{"compound": "NaBiTeS", "space_group": "P21/m", "method": "r²SCAN+rVV10", "mean atomic volume [Å3/atom]": 27}
{"compound": "Zr18SnC17", "space_group": "P-31m", "method": "r2SCAN", "mean atomic volume [Å3/atom]": 14}
{"compound": "La6WN8", "space_group": "Fm-3m", "method": "r2SCAN", "mean atomic volume [Å3/atom]": 18}
{"compound": "KCuHgHfO4", "space_group": "P2/m", "method": "HSE06", "mean atomic volume [Å3/atom]": 17}
{"compound": "Tl4Nb4O13", "space_group": "F-43m", "method": "r2SCAN", "mean atomic volume [Å3/atom]": 14}
{"compound": "scheelite-type YVO4", "space_group": "I41/a", "method": "HSE06", "mean atomic volume [Å3/atom]": 12, "experiment": "YVO4 (I41/amd): volume 13.28 Å³/atom (diffraction)"}
{"compound": "AlTi9N12", "space_group": "C2/m", "method": "r2SCAN", "mean atomic volume [Å3/atom]": 10}
{"compound": "Zr15Ni16Sn14Sb2", "space_group": "Fmm2", "method": "r2SCAN", "mean atomic volume [Å3/atom]": 19}
{"compound": "NiIrAs2Se2", "space_group": "P21", "method": "r2SCAN", "mean atomic volume [Å3/atom]": 17}
{"compound": "MgNi21In6N7", "space_group": "R-3", "method": "r2SCAN", "mean atomic volume [Å3/atom]": 11}
{"compound": "BiIn2SbS6", "space_group": "Pmn21", "method": "r²SCAN+rVV10", "mean atomic volume [Å3/atom]": 24}
{"compound": "Na3AgY4CdF18", "space_group": "P3", "method": "r2SCAN", "mean atomic volume [Å3/atom]": 12}
{"compound": "Pr2Te3O12", "space_group": "P-3m1", "method": "r2SCAN", "mean atomic volume [Å3/atom]": 17}
{"compound": "Rh", "space_group": "P-31m", "method": "r2SCAN", "mean atomic volume [Å3/atom]": 15, "experiment": "Rh (Fm-3m): volume 13.75 Å³/atom (diffraction)"}
{"compound": "CaInTe2", "space_group": "P4/mmm", "method": "r²SCAN+rVV10", "mean atomic volume [Å3/atom]": 31}
{"compound": "TiV2Te3", "space_group": "P6322", "method": "r²SCAN+D4", "mean atomic volume [Å3/atom]": 23}
{"compound": "LiSrAs", "space_group": "P-6m2", "method": "r²SCAN+rVV10", "mean atomic volume [Å3/atom]": 24, "experiment": "LiSrAs (Pnma): volume 23.13 Å³/atom (295 K, diffraction)"}
{"compound": "K3Na3(BO3)2", "space_group": "R-3c", "method": "r²SCAN0", "mean atomic volume [Å3/atom]": 14}
{"compound": "TlY2BiO7", "space_group": "P-1", "method": "r2SCAN", "mean atomic volume [Å3/atom]": 14}
{"compound": "NaSr4GdYAl(BO3)6", "space_group": "P1", "method": "r²SCAN0", "mean atomic volume [Å3/atom]": 12}
{"compound": "Sc6GaN6", "space_group": "P4/nmm", "method": "r2SCAN", "mean atomic volume [Å3/atom]": 12}
{"compound": "YAl3C3", "space_group": "P63/mmc", "method": "r²SCAN+rVV10", "mean atomic volume [Å3/atom]": 12}
{"compound": "Tl2SrO2", "space_group": "P63/mmc", "method": "rev-vdW-DF2", "mean atomic volume [Å3/atom]": 21}
{"compound": "Ca2Hf3O8", "space_group": "C2/m", "method": "r2SCAN", "mean atomic volume [Å3/atom]": 14}
{"compound": "Sr6ScAl(BO3)6", "space_group": "R-3", "method": "r2SCAN", "mean atomic volume [Å3/atom]": 12}
{"compound": "TlAgCd2As2S6", "space_group": "I-42m", "method": "r²SCAN+rVV10", "mean atomic volume [Å3/atom]": 24}
{"compound": "Ba4CaGa2Bi", "space_group": "I4/mcm", "method": "r2SCAN", "mean atomic volume [Å3/atom]": 40}
{"compound": "TlGa(SO4)2F2", "space_group": "P21/c", "method": "r²SCAN+rVV10", "mean atomic volume [Å3/atom]": 13}
{"compound": "ThHfO4", "space_group": "C2/c", "method": "r²SCAN+rVV10", "mean atomic volume [Å3/atom]": 13}
{"compound": "MgPH", "space_group": "Ama2", "method": "HSE06", "mean atomic volume [Å3/atom]": 18}
{"compound": "Ga2(SeO4)3", "space_group": "R-3", "method": "r²SCAN+rVV10", "mean atomic volume [Å3/atom]": 13}
{"compound": "CsLaO2", "space_group": "R-3m", "method": "r2SCAN", "mean atomic volume [Å3/atom]": 21}